First-principles data

Calculations on SnSi2Ge3 (Cm) (-1% (001) biaxial strain) with GFN1-xTB (tight binding) yield a lowest optical phonon at the zone centre (negative if imaginary) of 48.47 cm⁻¹.

With PET-OMAD-S (machine-learned potential), we obtain for Sr4MgTe5 (R-3m) a lowest optical phonon at the zone centre (negative if imaginary) of 38.56 cm⁻¹.

Calculations on MgCdZnO3 (P-3m1) (-2% axial strain in the [0001] direction) with r2SCAN+D4 yield a lowest optical phonon at the zone centre (negative if imaginary) of 64.60 cm⁻¹, a mean electronic relative permittivity of 4.393 and a long-wavelength refractive index (mean over directions) of 2.096.

Calculations on K2InI5 (C2) with CAM-B3LYP+SOC yield a lowest optical phonon at the zone centre (negative if imaginary) of 22.45 cm⁻¹.

Calculations on 4H-SnS2 (P63mc) with r2SCAN+D3(BJ) yield a lowest optical phonon at the zone centre (negative if imaginary) of 26.33 cm⁻¹, a mean lattice thermal conductivity at 300 K of 11.05 W/(m K), a lattice thermal conductivity across the c axis at 300 K of 15.64 W/(m K), a lattice thermal conductivity along the c axis at 300 K of 1.875 W/(m K) and a mean lattice thermal conductivity at 300 K with a single isotope of each element of 11.31 W/(m K). Experimentally, SnS2 (P-3m1) has a thermal conductivity of 3.45 W/(m K) (nanostructure, 16 nm, in the basal plane, 295 K, microfabricated thermoelectric measurement platform).

Calculations on LaAlSeS (Pm) with MACE-MPA-0 (machine-learned potential) yield a lowest optical phonon at the zone centre (negative if imaginary) of 98.78 cm⁻¹.

Calculations on NaSbSe2 (R-3m) with HSE06 yield a lowest optical phonon at the zone centre (negative if imaginary) of 34.58 cm⁻¹.

With PBEsol, we obtain for Co2Al3 (P-3m1) a lowest optical phonon at the zone centre (negative if imaginary) of 203.6 cm⁻¹.

Calculations on Ca3AlO4F (I4/mcm) (constrained to the Sr3AlO4F lattice) with r2SCAN+D3(BJ)-ATM yield a lowest optical phonon at the zone centre (negative if imaginary) of -128.2 cm⁻¹, a mean electronic relative permittivity of 3.185, a long-wavelength refractive index (mean over directions) of 1.785 and a birefringence (extraordinary less ordinary index) of -0.015.

With HISS, we obtain for CsRb2NbSe3Te (Cm) (+1% uniaxial strain along [010]) a lowest optical phonon at the zone centre (negative if imaginary) of 27.68 cm⁻¹.

Calculations on MoP (P-6m2) (+2.4% shear strain between [11-20] and [0001]) with HSE06 yield a lowest optical phonon at the zone centre (negative if imaginary) of 398.7 cm⁻¹.

Calculations on SrCF (C2/m) with PBEsol yield a lowest optical phonon at the zone centre (negative if imaginary) of 77.79 cm⁻¹, a mean electronic relative permittivity of 2.910 and a long-wavelength refractive index (mean over directions) of 1.706.

With PET-MAD-S 1.6 (machine-learned potential), we obtain for BaAu3B2 (P6/mmm) a lowest optical phonon at the zone centre (negative if imaginary) of 13.93 cm⁻¹.

With LDA, we obtain for AgCuBr6 (P312) a lowest optical phonon at the zone centre (negative if imaginary) of 57.45 cm⁻¹.

With PBEsol, we obtain for Sn3Ge3Si4 (R3m) a lowest optical phonon at the zone centre (negative if imaginary) of 35.15 cm⁻¹.

Calculations on BaSrCdTeO6 (Cm) with r2SCAN yield a lowest optical phonon at the zone centre (negative if imaginary) of 39.04 cm⁻¹, a mean electronic relative permittivity of 3.996 and a long-wavelength refractive index (mean over directions) of 1.999.

Calculations on Tl2Se (P-3m1) (constrained to the In2Se lattice) with vdW-DF-cx yield a lowest optical phonon at the zone centre (negative if imaginary) of 72.66 cm⁻¹.

Calculations on Mn2N (P63/mmc) with HISS yield a lowest optical phonon at the zone centre (negative if imaginary) of 141.3 cm⁻¹.

Calculations on Rb2AuCuSe2 (C2/m) (on the lattice of Rb2AuCuTe2) with SOGGA11 yield a lowest optical phonon at the zone centre (negative if imaginary) of 17.99 cm⁻¹.

Calculations on CdAlSbSe (R3m) (-2% (0001) biaxial strain) with MACE-MPA-0+D3(BJ) (machine-learned potential) yield a lowest optical phonon at the zone centre (negative if imaginary) of 34.62 cm⁻¹.

Calculations on CaRu2C2 (Fddd) with PBEsol yield a lowest optical phonon at the zone centre (negative if imaginary) of 93.91 cm⁻¹, an electron-phonon coupling constant λ of 0.221 and an electrons' mean free path at 300 K of 10.97 nm.

Calculations on RaPbSe2 (R-3m) with HSE06 yield a lowest optical phonon at the zone centre (negative if imaginary) of 31.40 cm⁻¹.

With PBEsol, we obtain for BaMgAu2Al2 (P-3m1) a lowest optical phonon at the zone centre (negative if imaginary) of 58.71 cm⁻¹.

Calculations on TiTaNb2 (Fm-3m) (on the lattice of TiTaMo2) with LDA yield a lowest optical phonon at the zone centre (negative if imaginary) of 166.5 cm⁻¹.

With PBEsol, we obtain for La2InCuSi2 (P-6m2) a lowest optical phonon at the zone centre (negative if imaginary) of -95.82 cm⁻¹.

With PBEsol, we obtain for CsCaCO3F (P-6m2) (constrained to the CsPbCO3F lattice) a lowest optical phonon at the zone centre (negative if imaginary) of -148.8 cm⁻¹, a mean electronic relative permittivity of 2.563, a long-wavelength refractive index (mean over directions) of 1.601 and a birefringence (extraordinary less ordinary index) of -0.119.

With r2SCAN, we obtain for Li3BrICl (Cc) (+1.5% (100) biaxial strain) a lowest optical phonon at the zone centre (negative if imaginary) of 38.66 cm⁻¹, a mean electronic relative permittivity of 2.733 and a long-wavelength refractive index (mean over directions) of 1.653.

Calculations on cubic ZrC (ε_biax = +3% in the (110) plane, all other strains zero) with r2SCAN yield a lowest optical phonon at the zone centre (negative if imaginary) of 325.8 cm⁻¹.

Calculations on K2ThSnS4 (P2/m) with PBEsol yield a lowest optical phonon at the zone centre (negative if imaginary) of 50.12 cm⁻¹, a mean electronic relative permittivity of 6.091 and a long-wavelength refractive index (mean over directions) of 2.468.

With BEEF-vdW, we obtain for AgCu5 (P4/mmm) (at 5 GPa) a lowest optical phonon at the zone centre (negative if imaginary) of 81.66 cm⁻¹.

Calculations on KHBrI (Pm) with LDA yield a lowest optical phonon at the zone centre (negative if imaginary) of 44.41 cm⁻¹, a mean electronic relative permittivity of 3.154 and a long-wavelength refractive index (mean over directions) of 1.776.

With PET-OMAD-S (machine-learned potential), we obtain for Mg3Y6Al2In (Immm) a lowest optical phonon at the zone centre (negative if imaginary) of 45.46 cm⁻¹.